First-principles data

At the GFN1-xTB (tight binding) level, V4CN3 [Pm-3m, cubic] shows a polycrystalline shear modulus in the Voigt-Reuss-Hill approximation of 87.19 GPa, a polycrystalline Young's modulus (Hill) of 225.8 GPa, a C11 of 320.1 GPa, a C12 of 115.1 GPa, a C44 of 78.26 GPa and a Poisson's ratio from the Hill-averaged bulk and shear moduli of 0.295.

At the SevenNet-l3i5 (machine-learned potential) level, NbSF2 [P4/mmm] (-4.5% biaxial strain in the (001) plane) shows a strain-induced change in total energy of 72.50 meV/atom and an avg. in-plane stress (+ = tension) of -14.07 GPa.

According to rev-vdW-DF2, TaNbCN [P-6] (+2% uniaxial strain along [0001]) has a D(E) averaged from about 0.4 eV below to about 0.4 eV above EF of 0.355 states/eV per atom.

According to DFT-PBE, AlNbO4 (aluminium niobate) [Pnc2, orthorhombic] (biaxially strained by -2.25% in the (100) plane) has a lowest optical phonon frequency at Γ (imaginary shown as negative) of 149.1 1/cm.

At the PBE+D3(BJ) level, rhombohedral antimony(III) iodide (biaxially strained by +2% in the (0001) plane) shows a calculated minimum vertical band gap of 1.950 eV. When unstrained SbI3 (R-3) is measured, the band gap is 2.2 eV.

At the DFT (LDA) level, PbSi4C3Ge2 [R3m] (remark: doubtful: it includes the strain energy of another functional's geometry) shows a ΔEf of 0.13 eV/atom.

At the DFT-PBE level, tausonite (strontium titanium oxide) (uniaxial [110] strain of -1.2%) shows a strain-induced change in total energy of 1.583 meV/atom and a uniaxial stress (+ tensile, − compressive) of -3.341 GPa.

At the DFT-PBEsol level, Hg3Sn [C2/m, monoclinic] shows a ΔEf of -0.01 eV/atom.

According to PET-MAD-S 1.6 (machine-learned potential), LaNbSe4 [P-4m2, tetragonal] (at 1.5 GPa) has an atomic volume of 25.4 A^3/atom.

At the r²SCAN+D3(BJ)-ATM level, InOH [Fddd, orthorhombic] (lattice fixed to that of InOF) shows an average electron effective mass of 0.52 m₀.

According to DFT-r2SCAN, C15 ZrV2 has an a of 7.337 Å, a D_calc of 6.496 g/cm³ and a ⟨dNN⟩ of 2.743 Å. In experiments on it, a = 7.44 Å (hydrogen-free compound) and the density is 6.4 g/cm³.

At the DFT-PBEsol level, SnGeSi6 [R3m, rhombohedral] shows an atomic volume of 22.0 A^3/atom.

At the DFT-r2SCAN level, InGaAl2O6 [Cm, monoclinic] (+2.25% shear, axes [001] and [010]) shows an average electron effective mass of 0.32 m₀.

According to DFT-PBE, MgZnO2 [R3m, rhombohedral] has a ΔEf of -2.04 eV/atom.

According to HSE06@PBE, a sheet of GeS (germanium(II) sulfide) has a VBM depth below vacuum of 4.69 eV.

At the rev-vdW-DF2 level, tetragonal lead titanium oxide shows a hole conductivity effective mass (directional harmonic mean) of 0.491 m₀.

At the DFT-PBEsol level, MgCdAl4O8 [F-43m, cubic] shows a polycrystalline shear modulus in the Voigt-Reuss-Hill approximation of 81.52 GPa, a polycrystalline Young's modulus (Hill) of 213.9 GPa, a C11 of 253.7 GPa, a C12 of 157.9 GPa and a C44 of 116.4 GPa.

According to AM05, a sheet of GaBCO has a calculated electronic band gap of 1.36 eV.

According to DFT (LDA), NbN [I41md] has an atomic volume of 10.5 A^3/atom. Experimentally, NbN (Fm-3m) has a volume of 10.50 Å³/atom (diffraction).

According to PBE+D3(BJ), trigonal Se [P3221] has a calculated minimum vertical band gap of 0.478 eV. Measurements on Se (P3221) find a smallest direct gap of 1.95 eV (at an unstated temperature).

According to DFT-PBE, ZrTiGe2Si2 [F222] (+1.5% biaxial strain in the (001) plane) has an atomic volume of 16.8 A^3/atom.

At the DFT-PBEsol level, Ni2PAs [Amm2] (-1% biaxial strain in the (001) plane) shows an atomic volume of 12.9 A^3/atom.

At the DFT-PBEsol level, Mg2SSe [Cm, monoclinic] shows a ΔEf of -1.31 eV/atom.

According to PET-OMAD-S (machine-learned potential), ZrTiSi2 [Pmn21, orthorhombic] (remark: without LO-TO splitting) has an ω_max(Γ) of 426 1/cm.

According to SevenNet-l3i5 (machine-learned potential), InAuO [Cmme, orthorhombic] (remark: doubtful: it relaxed to a cell whose proportions differ from the given one's by over 8%) has a lowest optical phonon frequency at Γ (imaginary shown as negative) of -30.03 1/cm.

At the PBE+D4 level, In3As2Sb [I-4m2, tetragonal] (remark: doubtful) shows a polycrystalline shear modulus in the Voigt-Reuss-Hill approximation of 21.78 GPa, a polycrystalline Young's modulus (Hill) of 56.96 GPa, a C11 of 83.08 GPa, a C12 of 26.08 GPa, a C13 of 39.44 GPa and a C33 of 68.44 GPa.

According to r²SCAN+rVV10, LiTi3Se6 [P-3m1, trigonal] has a D(E) averaged from about 0.2 eV below to about 0.2 eV above EF of 0.390 states/eV per atom.

According to MACE-MPA-0+D3(BJ) (machine-learned potential), Janus SnSSe [P3m1] has a C44 of 9.24 GPa and a Poisson's ratio from the Hill-averaged bulk and shear moduli of 0.249.

According to MACE-MPA-0 (machine-learned potential), Pb2MgFeO4 [Pmmm, orthorhombic] has an atomic volume of 15.1 A^3/atom.

According to PET-OMat-S (machine-learned potential), La2NAs [P3m1, trigonal] has a lowest optical phonon frequency at Γ (imaginary shown as negative) of 39.57 1/cm.

At the DFT-PBE level, a sheet of GeTiO3 shows a VBM depth below vacuum of 5.69 eV.

According to DFT-PBEsol, Cu2SnWO6 [R-3] has an atomic volume of 10.9 A^3/atom.